Simulation summary

DFT (r2SCAN) gives CaSc₄Rh₅ (space group P4/mmm) an average volume per atom of 17 Å^3/atom.
DFT (PBEsol) gives Y₂RhAg(111) (space group Fm-3m) a surface energy σ of 1.2 J m⁻².
Boltzmann equation in PET-MAD, on a structure that the potential relaxed and DFT didn't gives HfSn₂O₆ (space group P4₂/mnm) (temperature: 300) a MLIP-BTE fraction of phonon thermal conductivity arising from intermode tunneling at room temperature of 1.48 %, a four-phonon scattering fraction for heat-carrying phonons at room temperature (BTE, MLIP) of 4.0 %, a phonon mean free path at which the normalized cumulative κL reaches 0.5 (BTE with an MLFF, T = 300 K) of 83.1 nm, a lattice thermal conductivity κa at room temperature (Boltzmann transport, ML potential) of 24.65 W m-1 K-1, a phononic thermal conductivity κph parallel to the crystallographic b axis at room temperature from the BTE with a machine learning potential (MLP) of 24.65 W m-1 K-1 and a c-axis κ_lat at room temperature from Boltzmann transport with a machine-learned force field of 26.61 W m-1 K-1.
DFT (r2SCAN) predicts that Sr₂CaHf₂Ta₂O₁₂ (space group P1) has a shear elastic modulus of 87 GPa and a tensile modulus of 222 GPa.
the Boltzmann equation for a metal (on r²SCAN's electron-phonon coupling, with PBEsol's spin-orbit correction) gives Y₂NiIr (space group Fm-3m) (spin-orbit: if heavy) a phonon-limited electrical resistivity at room temperature of 9.34 μΩ-cm, a phonon-limited resistivity at room temperature along the most conductive direction (r2SCAN, with any spin-orbit correction) of 9.34 μΩ-cm, a ρ_max/ρ_min over directions (r2SCAN, SOC-corrected where applicable) of 1.00, an electron mean free path λ at room temperature (r2SCAN, with any SOC correction) of 13.0 nm, a Drude momentum relaxation time of electrons at room temperature in r2SCAN, with any spin-orbit coupling correction included of 19.9 fs and a r2SCAN square-wire resistivity ρ (w = 8 nm, T = 300 K, any SOC correction included) of 18.4 μΩ-cm.
DFT (r2SCAN) gives strontium diazenide (space group I4/mmm) a D_calc of 4.15 g/cm³, a formation energy ΔEcp relative to the most competing phases of -185 meV atom⁻¹, a cohesive energy Ec of 4.44 eV/atom and a DOS(EF) of 0.04 per eV per atom.
hybrid DFT (HSE06) gives bismuth tantalate (space group C2/c) a calculated band gap of 4.2 eV. Experimentally, BiTaO4 (P-1) has a band gap of 3.06 eV (powder, UV-vis diffuse reflectance).
DFT (r2SCAN) gives AgGeTaO5 (space group C2/c) a calculated Eg (direct) of 2.79 eV.